ordered BeAs0.5P3.5 (P1, no. 1) by GW (G0W0@PBE) (remark: doubtful: the step to a band edge, which was taken from another method's bands, may not hold here) => calculated smallest direct gap 0.439 eV
wurtzite zinc monoxide (P6_3mc, no. 186), -1% axial strain in the [11-20] direction by mTASK => calculated band gap 2.12 eV; vs expt.: unstrained ZnO (P63mc): band gap = 3.4 eV
Cd3Zn4Se7 (R3m), +1% biaxial strain in the (0001) plane by MACE-MPA-0+D3(BJ) (machine-learned potential) => lowest optical phonon at the zone centre (negative if imaginary) 18.23 cm⁻¹
VWO2 (R-3m) by HSE06 => density of states within about 0.2 eV of the Fermi level 0.392 states/eV per atom, mean Fermi velocity 4.787 10⁵ m/s